Calculated properties

## SnVS₄ [Cmmm, no. 65], at 1.5 GPa
AM05 results
density of states within about 0.2 eV of the Fermi energy: 0.443 states/eV per atom
spin polarization around the Fermi energy: 59.14 %
largest atomic spin magnetic moment: 1.151 μ_B

## Ca3CdO4 [Cmmm]
DFT (PBEsol) results
theoretical band-gap energy: 2.6 eV

## CaSnCdO3 [P4mm]
DFT (r2SCAN) results
harmonic average of the effective mass of holes over crystal directions: 1.195 m_e

## Li₂KAsO₄ [I4̄2m, no. 121]
SevenNet-l3i5 (machine-learned potential) results
C44: 29.57 GPa
Hill-averaged Poisson ratio: 0.260
longitudinal sound speed in the polycrystalline material: 5.388 km/s
transverse elastic wave velocity in the polycrystal: 3.067 km/s
Debye temperature Θ_D from the average sound velocity: 430.2 K

## BiCuOTe [P4/nmm, no. 129], -1% biaxial strain in the (001) plane
PET-OMat-S (machine-learned potential) results
volume: 20 A^3/atom

## CuCdNiF6 [P-31c]
PBE+U results
formation energy: -2.2 eV atom⁻¹

## orthorhombic perovskite rubidium niobate, +2% biaxial strain in the (001) plane, other dimensions held
DFT (r2SCAN) results
theoretical band-gap energy: 2.6 eV

## ordered Zr₀.₅Ti₀.₅O₂ [C2/m, no. 12]
DFT (LDA) results
theoretical minimum vertical band gap: 2.949 eV
experiment: Zr0.5Ti0.5O2 (alloy, Pbcn): band gap = 3.65 eV (diffuse reflectance at room temperature)

## Ti₃SrBa₂O₉ [P4mm, no. 99], -0.8% biaxial strain in the (001) plane
DFT (LDA) results
a: 3.880 angstrom
lattice constant c: 11.88 angstrom
ρ: 6.034 g/cm3
mean nearest-neighbor separation: 2.070 angstrom
minimum first-shell coordination distance d_min of O: 1.842 angstrom
longest O bond length in the first coordination shell: 2.122 angstrom

## high quartz (silica), -1% uniaxial strain along [11-20]
Vashishta (force field) results
strain energy per atom: 0.282 meV atom⁻¹
uniaxial stress (tension positive): -0.625 GPa

## mullite-type Al₄Bi₂O₉
DFT (PBEsol) results
a: 7.692 angstrom
b-axis length: 8.151 angstrom
lattice constant c: 5.709 angstrom
ρ: 6.215 g/cm3
mean nearest-neighbor separation: 1.858 angstrom
minimum first-shell coordination distance d_min of Al: 1.746 angstrom
experiment: a = 7.72, b = 8.108, c = 5.703 Å (rotating-crystal X-ray diffraction, on the paper's own axes), density = 6.12 g/cm³

## CsRbCa2Cl6 [P4/mmm]
PET-OMat-S (machine-learned potential) results
C44: 9.02 GPa

## magnesium metavanadate [C2/m, no. 12], +0.8% uniaxial strain along [100]
DFT (PBEsol) results
remark: doubtful
electron effective mass m*: 2.72 m_e

## CsCl-type CsI [Pm-3m]
hybrid DFT (HSE06) results
theoretical band-gap energy: 4.7 eV
experiment: band gap = 6.37 eV

## alpha-molybdenum disilicide, -1.5% biaxial strain in the (110) plane
PBEsol+SOC results
density of states within about 0.2 eV of the Fermi energy: 0.084 states/eV per atom

## AlGa₃N₂P₂ [Cmm2, no. 35], +3.6% biaxial strain in the (001) plane
MACE-MPA-0 (machine-learned potential) results
strain energy per atom: 13.14 meV atom⁻¹
mean in-plane normal stress in the tension-positive convention: 3.697 GPa